Calculated properties

Calculations on CsTl2CuCl5 (I4/mcm) with HSE06 hybrid DFT yield a theoretical least direct gap of 1.03 eV. With HSE06 hybrid DFT, we obtain for CaCuScTeS2 (Cmcm) a theoretical least direct gap of 0.84 eV, a theoretical band gap with spin-orbit coupling of 0.78 eV and a theoretical least direct gap with spin-orbit coupling of 0.78 eV. Calculations on Mo2O2(PO4)(P2O7) (P-1) with HSE06 hybrid DFT yield a theoretical least direct gap of 1.06 eV. With HSE06 hybrid DFT, we obtain for FrH2Cl (Pmmn) a theoretical least direct gap of 6.38 eV, a theoretical band gap with spin-orbit coupling of 6.10 eV and a theoretical least direct gap with spin-orbit coupling of 6.22 eV. Calculations on Ba3BiRuIrO9 (Cc) with r2SCAN meta-GGA yield a theoretical least direct gap of 0.39 eV and a theoretical band gap with spin-orbit coupling of 0.36 eV. With r2SCAN meta-GGA, we obtain for Mg2ZnWO6 (R3) a theoretical least direct gap of 3.47 eV and a theoretical band gap with spin-orbit coupling of 3.32 eV. With HSE06 hybrid DFT, we obtain for Na2Sc(CO3)(PO4) (P21/m) a theoretical least direct gap of 6.58 eV and a theoretical band gap with spin-orbit coupling of 6.55 eV. With HSE06 hybrid DFT, we obtain for CdGa2Te2Se2 (C2) a theoretical least direct gap of 1.96 eV, a theoretical band gap with spin-orbit coupling of 1.79 eV and a theoretical least direct gap with spin-orbit coupling of 1.79 eV. With HSE06 hybrid DFT, we obtain for Ba2UNpS6 (P21/c) a theoretical least direct gap of 1.12 eV. With HSE06 hybrid DFT, we obtain for AgIn3P2Se2 (P-4m2) a theoretical least direct gap of 0.94 eV and a theoretical band gap with spin-orbit coupling of 0.91 eV. Calculations on MnSO3 (P21/c) with HSE06 hybrid DFT yield a theoretical least direct gap of 5.60 eV. Calculations on CsRbH2Cl4 (I422) with HSE06 hybrid DFT yield a theoretical least direct gap of 6.80 eV and a theoretical band gap with spin-orbit coupling of 6.75 eV. Calculations on C2H3O3PPb (R-3) with r2SCAN+rVV10 yield a theoretical least direct gap of 4.19 eV and a theoretical band gap with spin-orbit coupling of 4.11 eV. With HSE06 hybrid DFT, we obtain for C7H5Cl2NO (Cc) a theoretical least direct gap of 4.79 eV and a theoretical band gap with spin-orbit coupling of 4.63 eV. Calculations on Ag2OF2 (C2/m) with r2SCAN meta-GGA yield a theoretical least direct gap of 0.53 eV. Calculations on InAl2CrS6 (C2/c) with HSE06 hybrid DFT yield a theoretical least direct gap of 2.22 eV. With HSE06 hybrid DFT, we obtain for Na3EuI6 (C2) a theoretical least direct gap of 0.76 eV. Calculations on Rb2MnIr3O12 (R-3m) with HSE06 hybrid DFT yield a theoretical least direct gap of 1.03 eV. With HSE06 hybrid DFT, we obtain for CdAl2Se4 (Fd-3m) a theoretical least direct gap of 2.44 eV and a theoretical band gap with spin-orbit coupling of 2.30 eV. Experimentally, CdAl2Se4 (I-4) has a band gap of 2.95 eV (single crystal, 295 K, transmittance and reflectance). Experimentally, CdAl2Se4 (I-4) has an optical gap of 2.95 eV (assuming a direct transition, at room temperature, by optical transmittance and reflectance, on a single crystal). Calculations on Cs2TcIBr5 (I4mm) with HSE06 hybrid DFT yield a theoretical least direct gap of 2.37 eV. With HSE06 hybrid DFT, we obtain for Cs3Rb2US6 (C2/m) a theoretical least direct gap of 0.24 eV. With HSE06 hybrid DFT, we obtain for CsLi2TeCl (I4mm) a theoretical least direct gap of 3.59 eV, a theoretical band gap with spin-orbit coupling of 3.34 eV and a theoretical least direct gap with spin-orbit coupling of 3.34 eV. With HSE06 hybrid DFT, we obtain for C12H18O2S (C2) a theoretical least direct gap of 4.59 eV and a theoretical band gap with spin-orbit coupling of 4.59 eV. Calculations on KInSi2O6 (C2/c) with r2SCAN meta-GGA yield a theoretical least direct gap of 4.39 eV.